Calculated properties

[DFT-r2SCAN] triclinic La₂W₂O₉, Ba_W center (5-fold site), 1 out of 4: computed widest band gap in the vicinity of the Fermi level = 1.990 eV, computed electronic gap between occupied and empty levels = 1.172 eV
[DFT-PBEsol] In₃Al₂PAs₄ (Imm2, orthorhombic), Sn_As center (site 4 of 4), 1 out of 20: computed widest band gap in the vicinity of the Fermi level = 0.313 eV, computed electronic gap between occupied and empty levels = 0.000 eV
[DFT-HSE06] GaAl2P2As (Cm), neutral Cu interstitial, 36-atom cell: computed widest band gap in the vicinity of the Fermi level = 1.974 eV, computed electronic gap between occupied and empty levels = 0.000 eV
[N12] Cd₃S₂Se (Pmn2₁, orthorhombic): computed widest band gap in the vicinity of the Fermi level = 0.884 eV, computed electronic gap between occupied and empty levels = 0.884 eV
[DFT-HSE06] vacancy-ordered double perovskite rubidium hexaiodotellurate (P4/mnc, tetragonal): computed widest band gap in the vicinity of the Fermi level = 2.154 eV, computed electronic gap between occupied and empty levels = 2.154 eV [measured: optical gap = 1.43 eV (optical)]
[HSE12s] cubic antiperovskite Ca₃GeO (Pm3̄m, cubic), Zr_Ca center, 1 out of 21: computed widest band gap in the vicinity of the Fermi level = 0.225 eV, computed electronic gap between occupied and empty levels = 0.225 eV, total magnetic moment per cell = 2 Bohr magnetons, maximum site-projected spin moment = 0.877 Bohr magnetons [measured: undoped Ca3GeO (Imma): band gap = 0.8 eV (powder, diffuse reflectance)]
[DFT-HSE06] GaAl₂As₂Sb (Imm2, orthorhombic), In_Ga center, 1 out of 9: computed widest band gap in the vicinity of the Fermi level = 1.723 eV, computed electronic gap between occupied and empty levels = 1.723 eV
[DFT-HSE06] BaAg₂TiF₈ (P2/m, monoclinic), V_F⁰ center (1-fold site), 36 atoms per supercell: computed widest band gap in the vicinity of the Fermi level = 2.124 eV, computed electronic gap between occupied and empty levels = 1.629 eV, total magnetic moment per cell = 1 Bohr magnetons, maximum site-projected spin moment = 0.769 Bohr magnetons
[B1WC] cubic scandium fluoride: computed widest band gap in the vicinity of the Fermi level = 8.295 eV, computed electronic gap between occupied and empty levels = 8.295 eV
[HISS] CsRbMgSn (Amm2, orthorhombic): computed widest band gap in the vicinity of the Fermi level = 0.602 eV, computed electronic gap between occupied and empty levels = 0.602 eV
[r2SCAN+rVV10] KRhTe2 (P-3m1), Ru substituting for Rh, 1 in 9: computed widest band gap in the vicinity of the Fermi level = 0.578 eV, computed electronic gap between occupied and empty levels = 0.000 eV
[DFT-HSE06] Si₃CGe₂ (C222₁, orthorhombic): computed widest band gap in the vicinity of the Fermi level = 0.900 eV, computed electronic gap between occupied and empty levels = 0.900 eV
[PBE0-1/3] CaLu₂O₄ (Cmcm, orthorhombic), Ag_Ca center, 1 out of 4: computed widest band gap in the vicinity of the Fermi level = 3.068 eV, computed electronic gap between occupied and empty levels = 2.991 eV, total magnetic moment per cell = 1 Bohr magnetons, maximum site-projected spin moment = 0.433 Bohr magnetons
[DFT-HSE06] InGa₅Al₂As₈ (R3m, rhombohedral): computed widest band gap in the vicinity of the Fermi level = 1.023 eV, computed electronic gap between occupied and empty levels = 1.023 eV
[DFT-HSE06] MgAl₂Se₄ (P4̄2m, tetragonal), In_Al center, 1 out of 8: computed widest band gap in the vicinity of the Fermi level = 2.818 eV, computed electronic gap between occupied and empty levels = 2.818 eV
[RS-DDH] CsCrSe₂ (R3̄m, rhombohedral), V_Cs⁰ center, 52 atoms per supercell: computed widest band gap in the vicinity of the Fermi level = 1.321 eV, total magnetic moment per cell = 38 Bohr magnetons, maximum site-projected spin moment = 3.245 Bohr magnetons
[DFT-HSE06] In₃AlPAs₃ (Pm, monoclinic), Cd_Al center, 1 out of 4: computed widest band gap in the vicinity of the Fermi level = 0.926 eV, computed electronic gap between occupied and empty levels = 0.000 eV
[DFT-HSE06] Mg₂SnGeN₄ (Pmn2₁, orthorhombic), Cu_Mg center, 1 out of 8 (remark: doubtful): computed widest band gap in the vicinity of the Fermi level = 2.194 eV
[DFT-HSE06] Y₂Sc₅InN₈ (R3m, rhombohedral), V_N⁰ center (site 6 of 8), 48 atoms per supercell: computed widest band gap in the vicinity of the Fermi level = 0.716 eV, computed electronic gap between occupied and empty levels = 0.000 eV
[evGW0@PBEsol] α-strontium metasilicate: computed widest band gap in the vicinity of the Fermi level = 7.349 eV, computed electronic gap between occupied and empty levels = 7.349 eV
[DFT-HSE06] Sr₃NiPbO₆ (R3̄c, rhombohedral), S_O center, 1 out of 24: computed widest band gap in the vicinity of the Fermi level = 1.974 eV, computed electronic gap between occupied and empty levels = 1.974 eV, total magnetic moment per cell = 8 Bohr magnetons, maximum site-projected spin moment = 1.705 Bohr magnetons
[PBE0-1/3] BaRh2F12 (P-1), neutral F vacancy (site 5 of 6), 30-atom cell (remark: doubtful): computed widest band gap in the vicinity of the Fermi level = 2.711 eV
[rev-vdW-DF2] CdZn₃Se₃Te (R3m, rhombohedral): computed widest band gap in the vicinity of the Fermi level = 0.686 eV, computed electronic gap between occupied and empty levels = 0.686 eV
[r2SCAN+D3(BJ)-ATM] Rb₄HCl₂Br (P2/m, monoclinic), V_Cl⁰ center (site 1 of 2), 32 atoms per supercell: computed widest band gap in the vicinity of the Fermi level = 2.235 eV, computed electronic gap between occupied and empty levels = 0.987 eV